Crystal & Symmetry & Case & Theory & Remark & Result & measured \\
\hline
Sc$_{2}$InAlN$_{4}$ & P2/m & +2.4% uniaxial strain along [100] & DD-RSH-CAM & - & computed smallest valence-to-conduction band gap at the same k-point 3.003 eV & - \\
cassiterite (tin(IV) oxide) & - & -1.2% biaxial strain in the (100) plane & GGA-PBEsol & - & computed smallest valence-to-conduction band gap at the same k-point 1.029 eV & unstrained SnO2 (P42/mnm): band gap = 3.6 eV (bulk) \\
RbO$_{2}$Cl & Cmcm & on the lattice of KO2Cl & HSE & - & computed smallest valence-to-conduction band gap at the same k-point 4.706 eV & - \\
Ga$_{2}$ZnGeO$_{6}$ & R3 & - & r²SCAN & - & computed smallest valence-to-conduction band gap at the same k-point 3.245 eV & - \\
K$_{4}$TlF$_{5}$ & I4 & - & HISS & - & computed smallest valence-to-conduction band gap at the same k-point 6.181 eV & - \\
SiP (silicon monophosphide) & R$\bar{3}$m & - & revPBE0 & - & computed smallest valence-to-conduction band gap at the same k-point 3.500 eV & SiP (Cmc21): band gap = 1.71 eV \\
MgCd2HgSe4 & I-42m & +1.2% biaxial strain in the (001) plane & GLLB-SC & - & computed smallest valence-to-conduction band gap at the same k-point 1.548 eV & - \\
SrO$_{2}$ (strontium dioxide) & Cmcm & -1% uniaxial strain along [100] & HSE & - & computed smallest valence-to-conduction band gap at the same k-point 4.802 eV & - \\
CuZnHgBSe4 & I-4 & on the lattice of CuZnHgBS4 & HSE & - & computed smallest valence-to-conduction band gap at the same k-point 1.770 eV & - \\
Ba$_{3}$STe$_{2}$ & P$\bar{3}$m1 & - & optB88-vdW & - & computed smallest valence-to-conduction band gap at the same k-point 2.287 eV & - \\
Sr$_{2}$InO$_{3}$Cl & P4/nmm & - & LC-ωPBE & - & computed smallest valence-to-conduction band gap at the same k-point 10.00 eV & - \\
Ga$_{2}$Al$_{3}$P$_{3}$As$_{2}$ & Imm2 & - & DD-r2SCANH & - & computed smallest valence-to-conduction band gap at the same k-point 2.478 eV & - \\
MgZnO2 & Pmmn & +0.75% biaxial strain in the (100) plane & HSE & - & computed smallest valence-to-conduction band gap at the same k-point 4.629 eV & MgZnO2 (alloy, P63mc): band gap = 4.5 eV (film) \\
LiLa2CuO2Te2 & P-4m2 & - & DD-PBE0 & - & computed smallest valence-to-conduction band gap at the same k-point 2.764 eV & - \\
MgHg$_{2}$S$_{3}$ & Cc & +3.6% uniaxial strain along [010] & r2SCAN-L & - & computed smallest valence-to-conduction band gap at the same k-point 0.789 eV & - \\
AgCu$_{3}$O$_{2}$ & P2 & on the lattice of InCu3O2 & optB88-vdW & - & computed smallest valence-to-conduction band gap at the same k-point 0.336 eV & - \\
GaAl$_{2}$N$_{2}$As & Cm & - & HSE & doubtful & computed smallest valence-to-conduction band gap at the same k-point 0.218 eV & - \\
PbSb2S4 & R-3m & - & r2SCAN+rVV10+SOC & - & computed smallest valence-to-conduction band gap at the same k-point 0.546 eV & PbSb2S4 (zinkenite, F5_6 orthorhombic, Pnma): band gap = 1.13 eV (300 K, photoconductivity spectra) \\
MgCdHg$_{2}$Se$_{4}$ & I$\bar{4}$2m & +1.6% uniaxial strain along [100] & PBE0 & - & computed smallest valence-to-conduction band gap at the same k-point 1.667 eV; strain-induced change in total energy 0.622 meV per atom; uniaxial stress σ (positive in tension) 0.449 GPa & - \\
HgCdS$_{2}$ & Cm & - & DD-RSH-CAM & - & computed smallest valence-to-conduction band gap at the same k-point 1.456 eV & - \\
Ba$_{2}$SrCaSe$_{4}$ & P2/m & - & GGA-PBEsol & - & computed smallest valence-to-conduction band gap at the same k-point 1.794 eV & - \\
CsSiSe$_{3}$ & P$\bar{1}$ & - & HSE & - & computed smallest valence-to-conduction band gap at the same k-point 2.529 eV & - \\
iridarsenite (iridium diarsenide) & P2$_{1}$/c & - & HSE & - & computed smallest valence-to-conduction band gap at the same k-point 1.567 eV & - \\
InGaAl4P2As4 & Cm & +3% biaxial strain in the (100) plane & HSE & - & computed smallest valence-to-conduction band gap at the same k-point 1.922 eV & - \\